Computed values

alpha-Zr in P63/mmc, (20-23) surface | r²SCAN+rVV10 | surface energy σ 1.99 J m-2 [experimental value: Zr (α (hcp), P63/mmc): mean surface energy = 1.9 J/m²]
Sc5As3 in Pnma | DFT-r2SCAN | magnetic moment 0.00 μB per atom
TaNi3Pt4 in I4/mmm | DFT-r2SCAN | compression modulus 238 GPa
YPtAs(11-28) in P63/mmc | r²SCAN+rVV10 | workfunction 3.99 eV
Bi2GeTe4 in R3m | HSE06+D3 | average volume per atom 31.1 Å³ per atom [experimental value: Bi2GeTe4 (R-3m): volume = 29.61 Å³/atom (diffraction)]
CaRh2Ge2 in I4/mmm | DFT (LDA) | density ρ 7.62 g/cc | energy relative to competing phases -94 meV atom⁻¹ | Fermi-level density of states 0.29 per eV per atom
Ni6AlGe(112) in P4/mmm | DFT-r2SCAN | workfunction 4.82 eV
ScNbN2 in P4/mmm | r²SCAN+rVV10 | density ρ 6.37 g/cc | energy relative to competing phases 175 meV atom⁻¹ | cohesive energy of the solid 6.92 eV per atom | Fermi-level density of states 0.34 per eV per atom
SrMn2As2 in I4/mmm, elements: metals | DFT-r2SCAN (remark: another defect is cheaper) | lowest antisite pair formation energy 4.72 eV
CsCl-type SrTe | r²SCAN+rVV10 | average volume per atom 33.3 Å³ per atom
Sr2CaZr3O9(110) in P4/mmm, atoms: as cut, against: GaAs | band alignment (HSE06, as a correction to r²SCAN+rVV10) | conduction-band discontinuity ΔEC with respect to GaAs (HSE06 hybrid functional) -0.54 eV | valence-band discontinuity ΔEv seen by holes from GaAs (HSE06 hybrid functional) 3.97 eV | lower of the HSE06 electron and hole injection barriers from GaAs -0.54 eV
GdCl2 in P63/mmc | DFT-HSE06 | calculated electronic band gap 1.22 eV
BaY2O4 in Pnma | DFT-r2SCAN | separation between the STH level and the top of the valence band 1.60 eV | self-trapping energy EST of a hole 0.463 eV
half-Heusler MnNiSb | DFT-r2SCAN | elastic shear modulus 57 GPa | modulus of elasticity in tension 145 GPa
Hf2MoIn in P4/mmm | r²SCAN+rVV10 | crystal elongation from the Wulff construction 1 | Wulff shape flatness 1.25 | area fraction of the dominant facet family in the Wulff shape 29 % | Wulff-averaged surface energy 2.211 J m-2 | formation energy of a 5 nm nanoparticle 0.064 eV per atom | Wulff shape sphericity Ψ 0.94
LaCCl in C2/m | r²SCAN+rVV10 | density ρ 4.47 g/cc | energy relative to competing phases 33 meV atom⁻¹ | cohesive energy of the solid 5.96 eV per atom | Fermi-level density of states 0.35 per eV per atom